Calculated properties

Compound, Space group, Case, Method, Remark, Result, experiment
HfS2Br2, -, atomically thin sheet, LAK, -, calculated largest eigenvalue gap in the neighborhood of the Fermi level 2.279 eV; calculated E_LUMO − E_HOMO 2.279 eV, -
rhombohedral RbKSr2I6, "R3, rhombohedral", "tellurium substitutional on iodine (site 1 of 2), 1/18 substitution", DFT-PBEsol, -, calculated largest eigenvalue gap in the neighborhood of the Fermi level 2.920 eV; calculated E_LUMO − E_HOMO 0.188 eV, -
γ-GaSe, -, "molybdenum substitutional on gallium (site 2 of 2), 1/14 substitution", r2SCAN+D3(BJ), -, calculated largest eigenvalue gap in the neighborhood of the Fermi level 0.475 eV; calculated E_LUMO − E_HOMO 0.000 eV, undoped GaSe (R3m): band gap = 2.0 eV
Hf2SnSe6, -, "neutral antisite selenium on the tin sublattice in a sheet, 36-atom supercell", hybrid DFT (HSE06), -, calculated largest eigenvalue gap in the neighborhood of the Fermi level 1.262 eV; calculated E_LUMO − E_HOMO 1.262 eV, -
rhombohedral MgBiO3, "R3, rhombohedral", -, rev-vdW-DF2, -, calculated largest eigenvalue gap in the neighborhood of the Fermi level 0.983 eV; calculated E_LUMO − E_HOMO 0.983 eV, -
orthorhombic CsCdZn3As3, "Pmm2, orthorhombic", -, r2SCAN+rVV10, -, calculated largest eigenvalue gap in the neighborhood of the Fermi level 0.267 eV; calculated E_LUMO − E_HOMO 0.267 eV, -
triclinic Ca2In4O7N, "P1, triclinic", dopants far apart, PBE0, doubtful, calculated largest eigenvalue gap in the neighborhood of the Fermi level 2.376 eV, -
pseudobrookite-type Al2TiO5, -, "tin substitutional on aluminum, 1/12 substitution", hybrid DFT (HSE06), -, calculated largest eigenvalue gap in the neighborhood of the Fermi level 4.085 eV; calculated E_LUMO − E_HOMO 0.164 eV; largest single-site spin moment (m_max) 0.778 μ_B, -
LaHI2, -, "neutral H vacancy in a sheet, 64-atom cell", r2SCAN+D3(BJ)-ATM, -, calculated largest eigenvalue gap in the neighborhood of the Fermi level 2.356 eV; calculated E_LUMO − E_HOMO 0.933 eV, -
X1-Lu2SiO5, -, -, N12-SX, -, calculated largest eigenvalue gap in the neighborhood of the Fermi level 6.044 eV; calculated E_LUMO − E_HOMO 6.044 eV, Lu2SiO5 (C2/c): optical gap = 6.6 eV (8 K)
MgAgAs-type TiPtGe, -, -, r2SCAN+SOC, -, calculated largest eigenvalue gap in the neighborhood of the Fermi level 0.966 eV; calculated E_LUMO − E_HOMO 0.966 eV, -
trigonal ordered Sc0.5In0.5N, "P3m1, trigonal", "yttrium substitutional on scandium (site 2 of 2), 1/8 substitution", hybrid DFT (HSE06), -, calculated largest eigenvalue gap in the neighborhood of the Fermi level 2.172 eV; calculated E_LUMO − E_HOMO 2.172 eV, -